DFT (PBEsol) run on NaCl-type LuBi, Hf(Lu) defect, 6.25% Hf finished: lattice constant a = 6.114 Å, mean distance from the doped site to its 6 nearest neighbours = 2.998 Å, change in volume per atom = -0.868 %
HSE06@PBE run on (1 0 0) tetragonal HfO2 surface (P42/nmc), 14.4 Å film finished: calculated band gap = 5.56 eV; vs observed: bulk HfO2 (phase not stated): band gap 5.68 eV
DFT (PBEsol) run on Ta2O5 (Pbam), N substituting for O (site 1 of 3), 1 in 20 finished: lattice constant a = 5.721 Å, lattice constant b = 11.97 Å, lattice constant c = 3.584 Å, mean distance from the doped site to its 2 nearest neighbours = 1.987 Å, change in volume per atom = 0.739 %
DFT (PBE) run on WZ AlAs, Vac(Al)^0 defect, 36-atom cell (remark: doubtful) finished: net spin moment of the cell = 0.002 μB, largest spin moment on one atom = 0.000 μB
PET-OMat-S (machine-learned potential) run on CoAg2Sn2 (P-6m2), (11-20) surface, 6.6 Å film finished: surface energy = 0.81 J/m2
DFT (PBEsol) run on trigonal HfPt2S6 (P-31m), nanosheet, 1 layer finished: hole mass (harmonic mean over directions) = 2.234 m_e
r2SCAN meta-GGA run on (11-20) trigonal LaYO3 surface (P-3m1), 3.8 Å film finished: electron affinity = 1.23 eV
DFT (PBEsol) run on hexagonal TiS (P63/mmc), S(i)^0 defect, 36-atom cell finished: density of states within about 0.4 eV of the Fermi level = 0.592 states/eV per atom
PET-OMAD-S (machine-learned potential) run on monoclinic Ta2Mo2AsP3 (Cm), Vac(Mo)^0 defect (site 1 of 2), 24-atom cell, from the pure elements finished: defect formation energy = 2.06 eV
MACE-MPA-0 (machine-learned potential) run on monoclinic Ag2Al2Se3S (C2) finished: energy of formation = -0.66 eV/atom
DFT (PBE) run on AlB3N4, nanosheet (remark: doubtful: the cell and its end members may not have kept one structure) finished: energy of mixing from BN and AlN as such sheets = 267.3 meV/atom
DFT (PBEsol) run on chalcopyrite CuInSe2 (I-42d), Si(In) defect, 12.5% Si finished: lattice constant a = 5.738 Å, lattice constant c = 11.50 Å, mean distance from the doped site to its 4 nearest neighbours = 2.443 Å, change in volume per atom = -1.383 %
DFT (PBEsol) run on (0 1 0) orthorhombic TaNb2C3 surface (Immm), 8.9 Å film finished: mean distance to the nearest neighbour = 2.125 Å, distance between the film's outermost nuclei = 6.742 Å, shortest distance between two atoms = 2.037 Å
PET-MAD-S 1.6+D3(BJ) (machine-learned potential) run on trigonal HfSnSe4 (P-3m1), H(i)^0 defect, 24-atom cell, from the pure elements finished: defect formation energy = 0.57 eV
MACE-MPA-0 (machine-learned potential) run on Sn2GeSeTe2 (P3m1) finished: volume = 30.1 Å³/atom
MACE-MPA-0 (machine-learned potential) run on monoclinic GeSi3O8 (C2), O(i)^0 defect, 24-atom cell, from the pure elements finished: defect formation energy = 1.73 eV
WC run on cattierite (CoS2) finished: density of states within about 0.4 eV of the Fermi level = 0.605 states/eV per atom, spin polarisation near the Fermi level = 20.80 %, largest spin moment on one atom = 0.634 μB; vs observed: ordered moment 0.85 μB (for Co, neutron diffraction)
DFT (PBE) run on (11-20) hexagonal Ni2AsBi surface (P-6m2), 3.8 Å film finished: density of states within about 0.2 eV of the Fermi level = 0.624 states/eV per atom
DFT-LDA run on trigonal MoSiC2 (P3m1), Nb(Mo) defect, 25% Nb finished: density of states within about 0.4 eV of the Fermi level = 0.312 states/eV per atom
DFT (PBE) run on (1 1 0) cubic AlN surface (F-43m), 6.2 Å film (remark: doubtful: it includes the strain energy of another functional's geometry) finished: surface energy = 2.27 J/m2
DFT (PBE) run on (1 0 0) orthorhombic HgLiTe surface (Pnma), 7.8 Å film finished: ionization energy = 4.31 eV
DFT (PBE) run on (11-20) rhombohedral PbSiC2 surface (R3m), 5.1 Å film finished: surface energy = 0.86 J/m2
HSE06@PBE run on monoclinic SnPt2S3Se3 (Cm), nanosheet, 2 layers finished: calculated smallest direct gap = 1.740 eV
DFT (PBE) run on orthorhombic Mg14HfSn (Amm2), O(i)^0 defect, 32-atom cell, from the pure elements finished: defect formation energy = -4.34 eV
DFT (PBEsol) run on (0 1 0) orthorhombic In2Al3PAs4 surface (Imm2), 8.2 Å film finished: surface energy = 0.72 J/m2
PET-OMAD-S+D3(BJ) (machine-learned potential) run on orthorhombic AlOCl (Pmmn), nanosheet, 1 layer finished: cleavage energy = 0.30 J/m2
DFT (PBE) run on GeS, Sb substituting for S in a sheet, 25% Sb finished: calculated widest gap near the Fermi level = 0.364 eV, calculated gap between filled and empty levels = 0.000 eV
DFT (PBE) run on triclinic Mg2CdZnO4 (P1) finished: lattice constant a = 3.371 Å, lattice constant b = 6.296 Å, lattice constant c = 10.56 Å
MACE-MPA-0 (machine-learned potential) run on (1 0 0) monoclinic NbP2 surface (C2/m), 15.4 Å film finished: surface energy = 1.83 J/m2
MACE-MPA-0 (machine-learned potential) run on orthorhombic RuNiGe2 (Pmc21) finished: lowest optical phonon at the zone centre (negative if imaginary) = 96.52 cm⁻¹
PW91 run on (11-20) O3-NaCoO2 surface, 5.9 Å film finished: electron affinity = 3.40 eV
DFT (PBEsol) run on cubic MgCuAl4O8 (F-43m), Vac(O)^0 defect (next to 3 Al and 1 Cu), 28-atom cell, from the pure elements finished: defect formation energy = 3.85 eV